Q: What does MACE-MPA-0 (machine-learned potential) give for ZnSrCs2Br6 (Fm-3m, cubic)?
A: The volume is 37.0 A^3/atom.

Q: What does PET-OMat-S (machine-learned potential) give for SnCdPb3S5 (R3m, rhombohedral) (-0.5% uniaxial strain along [0001])?
A: The volume is 25.3 A^3/atom.

Task: estimate the hybrid DFT (HSE06) result for chalcopyrite MgSiN2 (I-42d).
Answer: theoretical VBM–CBM gap 4.78 eV
As measured, MgSiN2 (Pna21) has a band gap of 5.6 eV (X-ray emission and absorption).

Q: What does DFT-LDA give for ordered Cd0.6Hg0.4S (I-4m2, tetragonal)?
A: The volume is 24.3 A^3/atom.

Q: What does DFT (PBEsol) give for HgPb2I3Cl (Cm)?
A: The CBM effective mass is 0.35 m₀.

Task: estimate the r2SCAN+rVV10 result for Al2Sc3N5 (C2/m) (remark: doubtful: it includes the strain energy of another functional's geometry).
Answer: formation energy -1.89 eV per atom

Q: What does hybrid DFT (HSE06) give for Ta2MgO6 (C2/m, monoclinic) (remark: doubtful: the cells may differ in a second way, such as a distortion that only some of them made, so their differences needn't come from the stated change)?
A: The theoretical VBM–CBM gap is 6.16 eV.
As measured, Ta2MgO6 (P42/mnm) has an optical gap of 4.28 eV (at an unstated temperature, from the absorption edge in transmission, on a single crystal).

Task: estimate the PET-OMat-S (machine-learned potential) result for MgCaAsN3 (P21, monoclinic).
Answer: formation energy -0.59 eV per atom

Task: estimate the rigid-ion Morse (force field) result for ordered Mg0.5Zn0.5O (I41/amd, tetragonal) (-2.4% uniaxial strain along [001]).
Answer: volume 9.2 A^3/atom

Q: What does DFT (r2SCAN) give for BeInAlSeS3 (P1)?
A: The relative permittivity ε_r (electronic contribution, averaged over directions) is 5.302 and the long-wavelength index of refraction (isotropic average) is 2.303.

Task: estimate the DFT (PBEsol) result for PbTa2 (I4/mmm, tetragonal).
Answer: density of states N(E) averaged over approximately E_F ± 0.2 eV 0.427 states/eV per atom and average v_F 5.260 10⁵ m/s

Q: What does r2SCAN+rVV10 give for Ni7Mn (Fm-3m, cubic) (-2.25% biaxial strain in the (001) plane, other dimensions held)?
A: The density of states N(E) averaged over approximately E_F ± 0.2 eV is 0.856 states/eV per atom, the spin polarisation in the vicinity of the Fermi level is -67.20 %, the maximum spin magnetic moment on a single atom is 3.450 μB, the strain energy per atom is 16.38 meV atom⁻¹ and the average of the two in-plane principal stresses (tension taken as positive) is -11.84 GPa.

Q: What does SevenNet-l3i5 (machine-learned potential) give for Ag2TaAsO6 (P-1)?
A: The G_H is 19.38 GPa, the Young's modulus (Voigt–Reuss–Hill average) is 52.07 GPa, the Poisson's ratio ν_H in the Hill approximation is 0.344, the longitudinal sound velocity v_l (polycrystalline) is 3.633 km/s, the polycrystalline shear wave velocity is 1.772 km/s and the θ_D^el is 238.9 K.

Q: What does r2SCAN+D3(BJ) give for ordered TiTe2.5S0.5 (Pm, monoclinic)?
A: The average S nearest-neighbor distance is 2.428 Å and the average Te nearest-neighbor distance is 2.716 Å.

Q: What does DFT (r2SCAN) give for BiSrKBr6 (P312, trigonal)?
A: The formation energy is -1.75 eV per atom.

Task: estimate the DFT-LDA result for Mo2VHf2 (R-3m, rhombohedral) (+2.4% uniaxial strain along [11-20]).
Answer: density of states N(E) averaged over approximately E_F ± 0.2 eV 1.127 states/eV per atom

Task: estimate the DFT-LDA result for Co4Pd3Ni (C222, orthorhombic).
Answer: total magnetic moment per atom 1.09 Bohr magnetons per atom

Q: What does SCAN+rVV10 give for CsCl-type RhMn (+1.6% biaxial strain in the (110) plane)?
A: The density of states N(E) averaged over approximately E_F ± 0.2 eV is 0.831 states/eV per atom, the average v_F is 3.992 10⁵ m/s, the spin polarisation in the vicinity of the Fermi level is 68.93 %, the maximum spin magnetic moment on a single atom is 3.728 μB, the strain energy per atom is 9.505 meV atom⁻¹ and the average of the two in-plane principal stresses (tension taken as positive) is 5.933 GPa.
When unstrained RhMn (tetragonal CuAu (L1_0) type, P4/mmm) is measured, the ordered moment is 2.3 μB (for Mn, 77 K, neutron diffraction).

Task: estimate the WC result for Hf2CSb (P63/mmc, hexagonal) (remark: doubtful: it includes the strain energy of another functional's geometry).
Answer: formation energy -0.84 eV per atom

Task: estimate the PET-MAD-S 1.6 (machine-learned potential) result for ordered BaZn2Al0.5Ga0.5Sn (Amm2, orthorhombic).
Answer: volume 23.9 A^3/atom

Task: estimate the DFT (PBEsol) result for ordered AgHgScTe0.5S2.5 (P1, triclinic).
Answer: G_H 9.50 GPa, Young's modulus (Voigt–Reuss–Hill average) 26.95 GPa, Poisson's ratio ν_H in the Hill approximation 0.419, longitudinal sound velocity v_l (polycrystalline) 3.530 km/s and polycrystalline shear wave velocity 1.318 km/s

Task: estimate the hybrid DFT (HSE06) result for ZnHgYLa (F-43m, cubic).
Answer: density of states N(E) averaged over approximately E_F ± 0.2 eV 0.878 states/eV per atom, average v_F 3.402 10⁵ m/s, G_H 26.18 GPa, Young's modulus (Voigt–Reuss–Hill average) 68.21 GPa, elastic constant C11 82.60 GPa and elastic constant C12 45.16 GPa

Q: What does DFT (PBEsol) give for WRh2 (Immm) (on the lattice of WCo2) (remark: without LO-TO splitting)?
A: The highest Γ-point phonon frequency is 327 cm^-1.

Q: What does rVV10 give for gray Se (+1.5% uniaxial strain along [1-100], other dimensions held) (remark: doubtful: it relaxed to a cell whose proportions differ from the given one's by over 8%)?
A: The min. optical phonon freq. at Γ (imag. as negative) is 110.5 cm^-1.

Task: estimate the DFT (PBEsol) result for Al2CuTi (P4/mmm, tetragonal).
Answer: min. optical phonon freq. at Γ (imag. as negative) 161.7 cm^-1, basal-plane resistivity due to electron-phonon scattering at 300 K 13.23 micro-ohm cm, phonon resistivity ρ_ph parallel to c at T = 300 K 8.566 micro-ohm cm, electron-phonon coupling constant λ 0.190 and electronic mean free path ℓ at 300 K 12.75 nm

Q: What does DFT (r2SCAN) give for SrCaMg3Ga (R3m)?
A: The ρ_calc is 2.757 g/cm3, the mean distance to the closest neighbouring atom is 3.228 Å, the average bond length from Ca to its 16 closest atoms is 3.633 Å and the average bond length from Sr to its 16 closest atoms is 3.634 Å.

Q: What does DFT (r2SCAN) give for Y3MgO (Pm-3m, cubic)?
A: The polycrystalline shear wave velocity is 3.405 km/s and the θ_D^el is 396.3 K.

Task: estimate the DFT (PBEsol) result for SnRhSr (P4/nmm, tetragonal) (+3% uniaxial strain along [110]).
Answer: density of states N(E) averaged over approximately E_F ± 0.2 eV 0.840 states/eV per atom, strain energy per atom 4.580 meV atom⁻¹ and uniaxial stress (tension positive) 1.458 GPa

Task: estimate the OFR2 result for ordered Hf0.5Ti0.5GaSb (Imma, orthorhombic).
Answer: density of states N(E) averaged over approximately E_F ± 0.4 eV 0.750 states/eV per atom and enthalpy of mixing ΔH_mix from the P4/nmm end members TiGaSb and HfGaSb 13.78 meV atom⁻¹

Q: What does DFT (PBEsol) give for elpasolite AlLiK2H6 (at 1.5 GPa)?
A: The min. optical phonon freq. at Γ (imag. as negative) is 163.5 cm^-1, the relative permittivity ε_r (electronic contribution, averaged over directions) is 3.733, the long-wavelength index of refraction (isotropic average) is 1.932 and the refractive index difference n_e − n_o is 0.000.

Task: estimate the PET-OMat-S (machine-learned potential) result for ordered Sc0.4Ga0.6N (Imm2, orthorhombic).
Answer: volume 12.9 A^3/atom

Task: estimate the revTPSS result for IrO2 (P42/mnm, tetragonal) (-2% uniaxial strain along [100]).
Answer: density of states N(E) averaged over approximately E_F ± 0.2 eV 0.500 states/eV per atom, strain energy per atom 1.154 meV atom⁻¹ and uniaxial stress (tension positive) -1.583 GPa